Simulation summary

Task: estimate the r2SCAN result for intermetallic HfPd14Ag (P4/mmm, #123).
Answer: lattice constant a 5.581 angstrom and unit cell dimension c 7.850 angstrom

Experiment gives RbIn5S8 (C2/m) a = 18.953, b = 3.846, c = 9.208 Å (cell quoted from ICSD 40877, on the paper's own axes).
Q: What does r2SCAN give for RbIn5S8 (rubidium indium sulfide) (C2/m, #12)?
A: The lattice constant a is 19.12 angstrom, the unit cell dimension b is 3.883 angstrom, the unit cell dimension c is 9.346 angstrom and the conventional unit-cell parameter β is 103.1 deg.

Q: What does r2SCAN give for Pb_Cu in Cu2CdGeS2Se2 (C2, #5) (site fraction 1/8)?
A: The lattice constant a is 12.41 angstrom, the unit cell dimension b is 5.710 angstrom, the unit cell dimension c is 5.645 angstrom, the ⟨d⟩ from the doped site to its 4 NNs is 2.836 angstrom and the change in average atomic volume is 4.635 %.

Q: What does r2SCAN give for intermetallic Pt5Ag (P4/mmm, #123)?
A: The lattice constant a is 2.781 angstrom, the unit cell dimension c is 12.09 angstrom, the D_calc is 19.25 g cm⁻³, the mean nearest-neighbour (NN) spacing is 2.780 angstrom and the minimum interatomic distance is 2.779 angstrom.

Task: estimate the r2SCAN result for N_C in Sc4CSn2 (I4/mmm, #139) (site fraction 1/5).
Answer: lattice constant a 4.440 angstrom, unit cell dimension c 14.92 angstrom, ⟨d⟩ from the doped site to its 6 NNs 2.239 angstrom and change in average atomic volume -0.702 %

Task: estimate the r2SCAN result for In substituting for Sc (next to 3 As and 2 S) in Sc8As4S3 (C2/m) (6.25% In).
Answer: lattice constant a 10.69 angstrom, unit cell dimension b 10.63 angstrom, unit cell dimension c 7.556 angstrom, ⟨d⟩ from the doped site to its 5 NNs 2.966 angstrom and change in average atomic volume 1.518 %

Q: What does r2SCAN give for Te_S in BeCd3S4 (beryllium cadmium sulfide) (P-43m, #215) (site fraction 1/16)?
A: The lattice constant a is 5.659 angstrom, the mean dopant–nearest-neighbour distance is 2.476 angstrom and the change in average atomic volume is 2.357 %.

Task: estimate the r2SCAN result for Cl_Te (site 1 of 2) in Cu2Al2STe3 (C2, #5) (site fraction 1/12).
Answer: lattice constant a 12.85 angstrom, unit cell dimension b 5.885 angstrom, unit cell dimension c 5.900 angstrom, ⟨d⟩ from the doped site to its 4 NNs 2.936 angstrom and change in average atomic volume 0.498 %

Q: What does PBEsol give for Co2Ag2Cu3 (Cm)?
A: The lattice constant a is 8.570 angstrom, the unit cell dimension b is 2.636 angstrom and the unit cell dimension c is 7.890 angstrom.

Task: estimate the r2SCAN result for titanium orthosilicate (F-43m, #216).
Answer: lattice constant a 7.893 angstrom

Task: estimate the r2SCAN result for In4Ga4As3Sb5 (Pmm2).
Answer: lattice constant a 4.357 angstrom, unit cell dimension b 4.373 angstrom and unit cell dimension c 24.77 angstrom

Task: estimate the r2SCAN+D3(BJ) result for HgTeSe2 (C2/m, #12).
Answer: lattice constant a 7.831 angstrom, unit cell dimension b 3.982 angstrom and unit cell dimension c 7.462 angstrom